trigonal Al2In2P3As in #156 by LDA => formation energy -0.37 eV/atom
CuAu-type In0.5Ga0.5P, (001) biaxial strain, ε = -1% by PBE => electron effective mass 0.09 m_e [measured: In0.5Ga0.5P (alloy, F-43m): electron mass = 0.092 m_e (film, optically detected cyclotron resonance)]
pyrite-type Bi2Pt in #205 by PET-OMAD-S (machine-learned potential) => volume 25.3 Å³/atom [measured: volume = 25.09 Å³/atom (diffraction)]
rhombohedral BeK4As2 in #166, at the lattice parameters of K4BeP2 by PBEsol => mean distance to the nearest neighbour 2.744 Å, mean distance from the As site to its first shell of neighbours 2.055 Å
Ta2WN3 in P-6m2 by LDA => density of states within about 0.2 eV of the Fermi level 0.365 states/eV per atom
AlB3N4 in P-4m2, -1.5% biaxial strain in the (100) plane by PBE0@PBE => calculated band gap 5.16 eV
tetragonal BAl2P2As in #119 by PBE+D3 => hole mass (harmonic mean over directions) 0.296 m_e
α-Ta2C in P-3m1, +2% uniaxial strain along [0001] by PBEsol => volume 13.8 Å³/atom [measured: unstrained Ta2C (P-3m1): volume = 13.77 Å³/atom (293 K, diffraction)]
rhombohedral Al4C3 in #166 by PBEsol => shear modulus (Hill average) 114.2 GPa, Young's modulus (Hill average) 278.6 GPa, elastic constant C11 330.4 GPa, elastic constant C12 120.2 GPa, elastic constant C13 54.65 GPa
tetragonal TiSi3C4 in #115, (001) biaxial strain, ε = +2% by PBE (remark: doubtful) => hole mass (harmonic mean over directions) 0.687 m_e
trigonal GaAlScN3 in #156 by PBE => hole mass (harmonic mean over directions) 0.695 m_e
2H-Ag, uniaxial ε_[1-100] = +3%, ε⊥ = 0 by SCC-DFTB (tight binding) => lowest optical phonon at the zone centre (negative if imaginary) 39.62 cm⁻¹
monoclinic Al2CuAu in #10 by LDA => density of states within about 0.2 eV of the Fermi level 0.303 states/eV per atom, mean Fermi velocity 9.053 10⁵ m/s
tetragonal Ti2MoHfN4 in #99 by SevenNet-0 (machine-learned potential) => bulk modulus 264 GPa
Nb2AlC MAX phase in P63/mmc by r²SCAN => density of states within about 0.2 eV of the Fermi level 0.372 states/eV per atom
tetragonal LiPN2 in #122, under an applied pressure of 10 GPa by r²SCAN => volume 8.7 Å³/atom [measured: LiPN2 (I-42d) at ambient pressure: volume = 9.31 Å³/atom (diffraction)]
rhombohedral NaP3 in #166 by LDA => volume 28.6 Å³/atom
ZrWGe2 in P-6m2 by r²SCAN => resistivity times mean free path, ρλ (in the basal plane) 9.828 10⁻¹⁶ Ω m², resistivity times mean free path, ρλ (along c) 11.27 10⁻¹⁶ Ω m²
SrCd2P2 in P-3m1, on the lattice of CaCd2P2 by PBEsol => calculated band gap 0.97 eV [measured: SrCd2P2 (P-3m1): band gap = 1.29 eV (a direct gap, at 298 K, by photoluminescence, on a powder)]
NaInS2 in R-3m by PBEsol => shear modulus (Hill average) 30.94 GPa, Young's modulus (Hill average) 77.30 GPa, elastic constant C11 108.5 GPa, elastic constant C12 36.71 GPa, elastic constant C13 26.59 GPa, elastic constant C33 75.68 GPa
Li2CAs2 in I4/mmm by r²SCAN => formation energy 0.10 eV/atom
CaZn2P2 in P-3m1 by PBEsol => volume 18.5 Å³/atom [measured: volume = 19.31 Å³/atom (diffraction)]
trigonal GaSrGeH in #156 by LDA => calculated band gap 0.34 eV
half-Heusler ScAuSn in F-43m by WC (remark: doubtful: it includes the strain energy of another functional's geometry) => formation energy -0.85 eV/atom